Compound, Space group, Case, Method, Remark, Result, experimental value
β-Si3N4, P63/m, +2% uniaxial strain along [0001], LDA, -, mean atomic volume 10 Å^3/atom, "unstrained Si3N4 (P63/m): volume 10.40 Å³/atom (295 K, diffraction)"
monoclinic Cd2SeTe, Cm, -, r²SCAN, -, mean atomic volume 32 Å^3/atom, -
HfO2, P42/nmc, -, PET-MAD-S 1.6 (machine-learned potential), without LO-TO splitting, top zone-centre optical mode 686 cm⁻¹, "HfO2 (monoclinic, P21/c): highest zone-centre phonon 774 cm⁻¹ (highest Raman-active mode, Raman spectroscopy)"
Fe2P-type Pd2Ge, -, (10-10) plane strained biaxially by +3%, PET-OMat-S (machine-learned potential), -, mean atomic volume 16 Å^3/atom, -
orthorhombic hafnium silicate, Fmmm, -2.4% [010] uniaxial strain, PBEsol, -, hole eff. mass (directional harmonic avg.) 1.815 m_0; E(ε) − E(0) 2.248 meV/atom; uniaxial stress σ (positive in tension) -1.194 GPa, -
orthorhombic FeNi2, Cmmm, (100) plane strained biaxially by -0.75%, EAM (force field), -, E(ε) − E(0) 1.478 meV/atom; avg. in-plane stress (+ = tension) -3.163 GPa, -
HfSTe, P3m1, -, LDA (VWN), -, ⟨v_F⟩ 3.396 10⁵ m/s, -
rhombohedral Na2TaNbO6, R3, -, r²SCAN, -, CBM effective mass 0.64 m_0, -
monoclinic In2GaN3, Pm, -1.2% [010] uniaxial strain, GFN1-xTB (tight binding), -, E(ε) − E(0) 0.689 meV/atom; uniaxial stress σ (positive in tension) -1.196 GPa, -
löllingite-type ruthenium diarsenide, -, +1.5% [010] uniaxial strain, r²SCAN, -, hole eff. mass (directional harmonic avg.) 0.285 m_0; E(ε) − E(0) 4.171 meV/atom; uniaxial stress σ (positive in tension) 5.231 GPa, -
orthorhombic Fe2CoPtNi4, Pmm2, -, EAM (force field), -, mean atomic volume 11 Å^3/atom, -
orthorhombic VMn3O8, Pmmm, (010) plane strained biaxially by +0.5%, PBE, -, magnetization M 0.3 μB per atom, -